Calculated properties

With PBEsol, we obtain for orthorhombic AuAg9In2 [Cmmm] (under uniaxial strain of +1.6% in the [100] direction) a volume of 17.5 Å³ per atom.
Calculations on cubic YB6 [Pm-3m] with PBEsol yield a volume of 9.7 Å³ per atom.
Calculations on monoclinic ordered W0.5Mo0.5O3 [P21] (under uniaxial strain of +0.75% in the [100] direction) with r²SCAN yield a volume of 13.8 Å³ per atom.
With PBE, we obtain for MnCoPt3Pd3 [P-4m2] (-2.4% uniaxial strain along [001]) a volume of 14.8 Å³ per atom.
With rev-vdW-DF2, we obtain for trigonal GaB5N3P3 [P3m1] a volume of 11.1 Å³ per atom.
Calculations on tetragonal ordered MgS0.5Se0.5 [P-4m2] (under uniaxial strain of -0.8% in the [001] direction) with r²SCAN+D3(BJ) yield a volume of 24.0 Å³ per atom.
Calculations on rhombohedral WS2 ((0001) plane strained biaxially by -4.5%) with PBE+D3(BJ) yield a volume of 16.2 Å³ per atom. In experiments on unstrained WS2 (R3m), the volume is 17.74 Å³/atom (diffraction).
With LDA, we obtain for rhombohedral In2CS [R3m] ((0001) plane strained biaxially by -2%) a volume of 19.5 Å³ per atom.
With PBEsol, we obtain for proustite (Ag3AsS3) (under uniaxial strain of -3% in the [0001] direction) a volume of 20.3 Å³ per atom. In experiments on unstrained Ag3AsS3 (R3c), the volume is 21.03 Å³/atom (300 K, diffraction).
With BLYP, we obtain for HfZrN2 [P4/mmm] a volume of 12.4 Å³ per atom.
Calculations on ZrMoSe3Te [P3m1] with rev-vdW-DF2 yield a volume of 23.5 Å³ per atom.
Calculations on GaAlN2 [Pmn21] (+3% biaxial strain in the (100) plane) with PBEsol yield a volume of 11.4 Å³ per atom.
Calculations on tetragonal Ba2AsVO6 [P4/mmm] with PBE yield a volume of 13.3 Å³ per atom.
Calculations on cubic Rb2WCl6 [Fm-3m] with r²SCAN yield a volume of 27.4 Å³ per atom. Experimentally, it has a volume of 27.42 Å³/atom (293 K, diffraction).
With r²SCAN, we obtain for trigonal In3NAsSb [P3m1] (under an applied pressure of 1 GPa) a volume of 25.4 Å³ per atom.
With r²SCAN+D3(BJ), we obtain for trigonal Te [P3221] a volume of 33.8 Å³ per atom. When it is measured, the volume is 33.94 Å³/atom (diffraction).
With PBE, we obtain for hexagonal InAu2Sb [P-6m2] a volume of 23.7 Å³ per atom.
Calculations on antiperovskite Ni3GaN with LDA yield a volume of 10.1 Å³ per atom.
With LAK, we obtain for CuAu-ordered In0.5Ga0.5Sb [P-4m2] a volume of 34.1 Å³ per atom.
With MEAM (force field), we obtain for trigonal MnFe5 [P-3m1] ((0001) plane strained biaxially by -1.5%) a volume of 11.6 Å³ per atom.
Calculations on zinc-blende InSb [F-43m] with PBE yield a volume of 36.2 Å³ per atom. Measurements on InSb (F-43m) find a volume of 33.85 Å³/atom (diffraction).
Calculations on tetragonal NbZrCrN3 [I4mm] with PBE yield a volume of 10.9 Å³ per atom.
Calculations on cubic TaWMoRu [F-43m] ((001) plane strained biaxially by +1%) with PBEsol yield a volume of 15.6 Å³ per atom.
With PBE, we obtain for Sc2Ru3Cu3C2 [P-4m2] a volume of 13.2 Å³ per atom.